formula; symmetry; functional; spin moment of Ce [μB]; experiment
NaCl-type cerium monosulfide; -; PBE+D3; 0.00; ordered moment = 0.57 μB (for Ce)
CsCeCdSe3; Cmcm; HSEsol; 0.99; -